{"compound": "tetragonal Bi2Se2Te", "space_group": "#139", "method": "HSEsol", "computed band gap [eV]": 0.0, "expt.": "Bi2Se2Te (alloy, R-3m): band gap = 0.25 eV (ARPES at 10-80 K)"}
{"compound": "tetragonal carbon dioxide", "space_group": "#136", "method": "PBEsol+D3(BJ)", "computed band gap [eV]": 6.6}
{"compound": "CsRhS2", "space_group": "R3m", "method": "vdW-DF3-opt1", "computed band gap [eV]": 1.0}
{"compound": "rhombohedral intermetallic NbCo3NiAg", "space_group": "#160", "system": "at p = 6 GPa", "method": "HSE06", "computed band gap [eV]": 0.0}
{"compound": "α-bismuth(III) oxide", "system": "-1% uniaxial strain parallel to [100]", "method": "evGW0@r²SCAN", "computed band gap [eV]": 3.3, "expt.": "unstrained Bi2O3 (α, monoclinic, P21/c): band gap = 2.8 eV"}
{"compound": "rhombohedral diindium triselenide", "space_group": "#166", "system": "at p = 2 GPa", "method": "SG4", "computed band gap [eV]": 0.0, "expt.": "In2Se3 (β, R-3m) at ambient pressure: band gap = 1.31 eV"}
{"compound": "rhombohedral ordered WS1.5Se0.5", "space_group": "#160", "system": "-3.6% (0001) biaxial strain", "method": "DD-r²SCANH+SOC", "computed band gap [eV]": 1.4}
{"compound": "monoclinic intermetallic Ba3Sc2Bi4", "space_group": "#12", "system": "-0.75% (100) biaxial strain", "method": "HSE06", "computed band gap [eV]": 0.8}
{"compound": "CS2", "space_group": "Cmce", "system": "at 2 GPa", "method": "HSE12s", "computed band gap [eV]": 3.6}
{"compound": "cubic intermetallic Fe7Ru", "space_group": "#225", "method": "r²SCAN+rVV10", "computed band gap [eV]": 0.0}
{"compound": "LaAg3AuSi2", "space_group": "Amm2", "method": "PBEsol", "computed band gap [eV]": 0.0}
{"compound": "monoclinic C8H4N2", "space_group": "#14", "system": "at p = 2 GPa", "method": "TM", "computed band gap [eV]": 3.2}
{"compound": "triclinic C16H8N2", "space_group": "#2", "system": "at p = 1 GPa", "method": "HSE06+D3", "computed band gap [eV]": 2.1}
{"compound": "orthorhombic uranium iridium germanide UIrGe2", "space_group": "#71", "method": "PBEsol", "computed band gap [eV]": 0.0}
{"compound": "hexagonal calcium zinc silicide CaZnSi", "space_group": "#194", "system": "-0.75% (0001) biaxial strain", "method": "HSE06", "computed band gap [eV]": 0.0}
{"compound": "AgCd2GaS4", "space_group": "Pmn21", "method": "TASK", "computed band gap [eV]": 2.5, "expt.": "band gap = 2.28 eV (single crystal, 297 K, optical absorption edge)"}
{"compound": "triclinic CH6N3O4Re", "space_group": "#2", "system": "at p = 6 GPa", "method": "r²SCAN-L", "computed band gap [eV]": 3.1}
{"compound": "Pb4Sn3S6Se", "space_group": "Cm", "system": "+2% uniaxial strain along [010]", "method": "B1WC", "computed band gap [eV]": 0.6}
{"compound": "KMg4PAs2", "space_group": "P4/mmm", "system": "at 3 GPa", "method": "LDA", "computed band gap [eV]": 0.9}
{"compound": "CH2N4", "space_group": "P1", "method": "HSE06+D3", "computed band gap [eV]": 6.8}
{"compound": "rhombohedral Cd7S5SeTe", "space_group": "#160", "method": "r²SCAN", "computed band gap [eV]": 0.3}
{"compound": "rhombohedral sodium vanadium telluride Na3VTe4", "space_group": "#160", "system": "at p = 6 GPa", "method": "BEEF-vdW", "computed band gap [eV]": 0.0}
{"compound": "tetragonal ordered Hf0.5Zr0.25Ti0.25O2", "space_group": "#121", "method": "AM05", "computed band gap [eV]": 3.4}
{"compound": "triclinic AlSeCl7", "space_group": "#1", "method": "LDA", "computed band gap [eV]": 2.6}